First-principles data

Pt₅Zn₃ intermetallic [Cmmm] by r²SCAN => net magnetic moment 0.0 μB per atom
BiRbCl₃F [Pmma] by r2SCAN+rVV10 => net magnetic moment 0.0 μB per atom
sodium bismuth sulfide (NaBiS₂) [Fd3̄m] by HSE06 => calculated band gap 2.5 eV [experiment: NaBiS2 (alloy, Fm-3m): band gap 1.4 eV (nanostructure, optical absorption)]
La2MgSi2I2 [Immm] by r2SCAN+rVV10 => net magnetic moment 0.0 μB per atom